DFT results

Experimentally, unstrained Li2O (antifluorite, Fm-3m) has a highest zone-centre phonon of 520 cm⁻¹ (powder, Raman spectroscopy). antifluorite Li2O (+4.5% uniaxial strain along [001], other dimensions held) was studied in HSE06 hybrid DFT (remark: without LO-TO splitting), where its highest phonon wavenumber at q = 0 (without LO–TO splitting) equals 538 cm⁻¹.
tetragonal CsRbIn2O4 (space group I-4) was studied in DFT (PBEsol), where its C44 equals 21.23 GPa, its max. Γ phonon freq. (computed cell) equals 647.5 cm⁻¹, its polycrystalline Poisson's ratio ν (Hill average) equals 0.349, its polycrystalline longitudinal sound velocity equals 3.554 km/s, its transverse acoustic velocity v_T in polycrystalline form equals 1.710 km/s and its Debye temperature from elastic constants equals 211.5 K.
NbW2Mo9 (space group Immm) (-1.5% biaxial strain in the (010) plane) was studied in HSE06 hybrid DFT, where its mean atomic volume equals 15.4 Å3/atom.
GaAlN2 (space group Cm) (+2.25% uniaxial strain along [100], other dimensions held) was studied in DD-r2SCANH, where its calculated bandgap equals 4.79 eV.
Within DFT (PBEsol), tetragonal BaCaSr4In2O2 (space group I4/mmm) (+1.12% shear strain between [001] and [100]) is found to have a lowest optical-branch frequency at the BZ center (negative for an imaginary mode) of 13.98 cm⁻¹.
Within DFT (PBEsol), Y3Sc2AlN6 (space group P4/mmm) is found to have a bulk modulus of 185 GPa.
Within HSE06 hybrid DFT, tetragonal Lu2S (space group P4/nmm) is found to have a density of states N(E) averaged over approximately E_F ± 0.2 eV of 0.469 states/eV per atom.
rhombohedral CsRb2InI6 (space group R3) was studied in GW (G0W0 from HSE06), where its calculated bandgap equals 4.18 eV.